Computed values

compound	symmetry	case	method	remark	result	expt.
LuNbO₄	P-4m2, no. 115	at 16 GPa	DFT-PBEsol	doubtful	electron effective mass 0.54 electron masses	-
Ti3Pt3GeSi2	P-6	+2.25% shear strain between [1-100] and [0001]	DFT-PBE	-	energy relative to the unstrained cell 2.227 meV/atom; shear stress 2.066 GPa	-
ZrPtS2Se2	P3m1	+0.75% shear strain between [0001] and [1-100]	PBE+D3(BJ)	-	mean distance to the nearest neighbour 2.535 Å; shortest distance from Pt to its first shell of neighbours 2.505 Å; longest distance from Pt to its first shell of neighbours 2.509 Å	-
Mn₃FePt₁₂	P4/mmm, no. 123	-	PET-OMat-S (machine-learned potential)	without LO-TO splitting	highest zone-center phonon 202 cm⁻¹	-
LiScTe2	R-3m	-	PET-OMat-S (machine-learned potential)	-	elastic constant C44 18.37 GPa; Poisson's ratio (Hill average) 0.240; longitudinal speed of sound in a polycrystal 3.632 km/s; transverse speed of sound in a polycrystal 2.123 km/s; elastic Debye temperature 236.1 K	-
NaFeH₄	Cmmm, no. 65	-	r2SCAN+rVV10	-	magnetic moment 0.32 μB per atom	-
TaNbAsP	Pc, no. 7	+1.6% biaxial strain in the (010) plane	MACE-MPA-0 (machine-learned potential)	-	volume 16.9 Å³ per atom	-
TiCl4	P2/c	-	DFT-r2SCAN	doubtful	electron effective mass 4.13 electron masses	-
zincblende MgSe	-	-	DFT-PBEsol	-	volume 26.2 Å³ per atom	-
Bi	C2/m, no. 12	-	revPBE+D3(BJ)	-	density of states within about 0.4 eV of the Fermi level 0.543 states/eV per atom	-
Sn₄SiGe₃	Cm, no. 8	-1.5% biaxial strain in the (001) plane	optB88-vdW	-	density of states within about 0.2 eV of the Fermi level 0.100 states/eV per atom; energy relative to the unstrained cell 3.836 meV/atom; mean in-plane stress, positive in tension -1.393 GPa	-
PrAu₂Al₂	P4/nmm, no. 129	-	DFT-PBEsol	-	lattice constant a 4.370 Å; lattice constant c 10.38 Å; density 9.866 g/cm³; mean distance to the nearest neighbour 2.685 Å; shortest distance from Au to its first shell of neighbours 2.479 Å; longest distance from Au to its first shell of neighbours 2.572 Å	-
Pb₂ZnSSe₂	I-4m2, no. 119	on the lattice of Cd2ZnSSe2	DFT-r2SCAN	-	lowest optical phonon at the zone centre (negative if imaginary) -100.2 cm⁻¹	-
L12 Ni₃Fe	Pm-3m, no. 221	-0.5% uniaxial strain along [001]	DFT (LDA)	-	magnetic moment 1.14 μB per atom	unstrained Ni3Fe (Pm-3m): saturation moment per atom = 1.183 μB (magnetic induction)
CuGaW2O8	P2	-0.75% biaxial strain in the (100) plane	DFT-PBEsol	-	energy relative to the unstrained cell 1.185 meV/atom; mean in-plane stress, positive in tension -2.092 GPa	-
GaAl₃O₆	R3, no. 146	-	DFT-PBEsol	-	volume 8.8 Å³ per atom	-
BaSrTi2O6	Amm2	+3% uniaxial strain along [010]	rev-vdW-DF2	-	theoretical smallest direct gap 2.048 eV	BaSrTi2O6 (alloy, Pm-3m): smallest direct gap = 3.96 eV (film, optical transmittance)
SrHgPI	Pmm2, no. 25	on the lattice of SrHgPBr	HSEsol	-	theoretical smallest direct gap 1.446 eV	-
KCo₄Ge₂	I4/mcm, no. 140	-	DFT-PBE	-	formation energy 0.08 eV per atom	-
YSc₃In₃N₇	R3m, no. 160	-	SCAN	doubtful: it includes the strain energy of another functional's geometry	formation energy -1.18 eV per atom	-
NaAs₂	Fd-3m, no. 227	-	DFT-PBEsol	-	theoretical band gap 0.00 eV	-
LiMnAs	P4/nmm, no. 129	-0.5% biaxial strain in the (001) plane	rSCAN	-	largest spin moment on one atom 4.062 μB; energy relative to the unstrained cell 0.359 meV/atom; mean in-plane stress, positive in tension -0.564 GPa	LiMnAs (P4/nmm): ordered moment = 3.72 μB (for Mn, at 1.6 K, by neutron diffraction, on a powder)
3C-SiC	F-43m	-	rSCAN	-	volume 10.3 Å³ per atom	volume = 10.35 Å³/atom (diffraction)
WC-type WN	-	-	DFT-PBEsol	-	density of states within about 0.2 eV of the Fermi level 0.490 states/eV per atom; mean Fermi velocity 7.300 10⁵ m/s	-